DFT results

With PBEsol, we obtain for Hf7TiO16 (F-43m) an average volume per atom of 10.8 Å^3/atom.
Calculations on tetragonal AgCu<sub>2</sub>TaTe<sub>4</sub> (P-42m, no. 111) (carriers: holes) with PBEsol, with HSE06's band energies yield a hole mobility μ<sub>h</sub> along the most favorable axis, calculated with full matrix elements of 620 cm²/Vs, an ab-plane hole mobility μ<sub>h</sub> for tetragonal, trigonal or hexagonal symmetry of 410 cm²/Vs, a hole mobility μ<sub>h</sub> along the tetragonal, trigonal or hexagonal c axis of 620 cm²/Vs, a product of the hole mobility and the 3/2 power of the relative DOS effective mass of 150 cm²/Vs, a τ<sub>m</sub> (holes) of 130 fs and a magnitude of the thermoelectric power α for hole doping of 10¹⁸ cm⁻³ within that model of 380 μV K⁻¹.
With phonons at Γ and the response to a field (r²SCAN+rVV10), we obtain for tetragonal Ag2MgSiTe4 (I-4, #82) (temperature: 600, bands: hse06, carriers: electrons, doping: 19) a static dielectric constant used in AMSET of 9.7 and an effective polar phonon energy of 24 meV.
Calculations on orthorhombic PtVO<sub>4</sub> (Cmmm, no. 65) (pair: Pt V) with a learned potential, in random cells that it relaxed and DFT didn't yield an E<sub>ord</sub> (MLIP energies, cells relaxed with the MLIP and not DFT) of 6 meV/atom.
With DD-r²SCANH, we obtain for monoclinic Al<sub>2</sub>SiO<sub>5</sub> (C2/c, no. 15) a computed band gap E<sub>g</sub> of 9.38 eV. Experiment gives Al2SiO5 (Pnma) a band gap of 9.1 eV (single crystal, XPS valence edge plus core-level electron energy loss onset).
Calculations on tetragonal Sr<sub>2</sub>MgTeO<sub>6</sub> with G0W0@r²SCAN (with r²SCAN's spin-orbit coupling added) yield a computed lowest direct energy gap at the G0W0 level including spin–orbit interaction of 5.60 eV and a computed direct QP gap minus fundamental QP gap (G_0W_0, SOC included) of 0.00 eV.
With r2SCAN, we obtain for triclinic FeRuP<sub>8</sub> (P-1, no. 2) a bulk elastic modulus of 137 GPa.
With r2SCAN, we obtain for the orthorhombic AgSi<sub>2</sub>P<sub>3</sub>(100) surface (Cmc2<sub>1</sub>, no. 36) a surface energy of 0.53 J/m2.